Computed values

According to GW (G0W0 from r²SCAN), La2CF2 (R-3m) has a calculated E_gap of 1.5 eV.
At the PET-MAD-S 1.6 (machine-learned potential) level, Pt2Cd2SeTe3 (I4/mmm) (remark: without LO-TO splitting) shows a highest phonon wavenumber at q = 0 (without LO–TO splitting) of 188 cm-1.
According to PBEsol+SOC, tetragonal NpPd2Si2 (I4/mmm) (biaxial ε∥ = +3.6%, (110) plane) (remark: not the ground state) has a calculated E_gap of 0.0 eV.
According to hybrid DFT (HSE06), orthorhombic Li2InNiF8 (Cmmm) (at p = 3 GPa) has a highest spin magnetic moment among all atomic sites of 0.896 μB.
According to PBEsol+DMFT, tetragonal Sr4Hf3RuO12 (P4/mmm) (with the lattice vectors of Ba4Hf3RuO12) has a calculated E_gap of 0.0 eV.
At the DFT (PBEsol) level, KIrSe2 (P-3m1) shows a calculated direct band gap of 1.110 eV.
According to DFT (r2SCAN), rhombohedral Sr2La2NiW2O12 (R-3m) (at p = 10 GPa) has a net magnetization of 0.1 μB/atom. In experiments on Sr2La2NiW2O12 (R-3) at ambient pressure, the saturation moment per atom is 0.1016 μB (powder, 2 K, SQUID saturation magnetization).
According to HSE06+D3(BJ), SnSeS (P-3m1) has a calculated E_gap of 1.4 eV. Measurements on SnSeS (alloy, P-3m1) find a band gap of 1.59 eV (nanostructure, diffuse reflectance).
According to DFT (r2SCAN), tetragonal Nb4Cd3 (I4/mmm) has an E_form of 0.2 eV per atom.
At the r²SCAN+D3(BJ) level, monoclinic GaSeBr7 (Pc) shows a unit-cell parameter a of 6.547 Å, a lattice constant b of 6.479 Å, a lattice parameter c of 14.60 Å, a density of 3.873 g/cm3, a mean nearest-neighbor separation of 2.339 Å and an angle β between the conventional lattice vectors a and c of 101.3 degrees. When it is measured, c = 14.316 Å (single crystal, 208 K, single-crystal X-ray diffraction, on the paper's own axes).
At the HSE12s level, orthorhombic AgAlS2 (Pna21) shows a calculated E_gap of 3.5 eV. When AgAlS2 (chalcopyrite, I-42d) is measured, the band gap is 3.13 eV.
According to DFT (r2SCAN), orthorhombic La4PtSe3 (Cmmm) (-0.5% uniaxial deformation along [010]) has an average volume per atom of 29 Å³ per atom.
At the DFT (LDA) level, BaZnSb2 (P4/nmm) shows a density of states within about 0.2 eV of the Fermi energy of 0.176 states/eV per atom.
According to DFT (LDA), monoclinic SrHg2Sn2 (P21/m) has a calculated E_gap of 0.0 eV.
According to hybrid DFT (HSE06), rhombohedral Hf3Co4Al (R-3m) has a lowest ω_opt(Γ) (< 0 if imaginary) of 108.1 cm-1.
According to DFT (LDA), Mg2SnCdSe4 (C2/m) (remark: doubtful: the gap is so narrow that the bands may be crossed or inverted) has a calculated E_gap of 0.1 eV.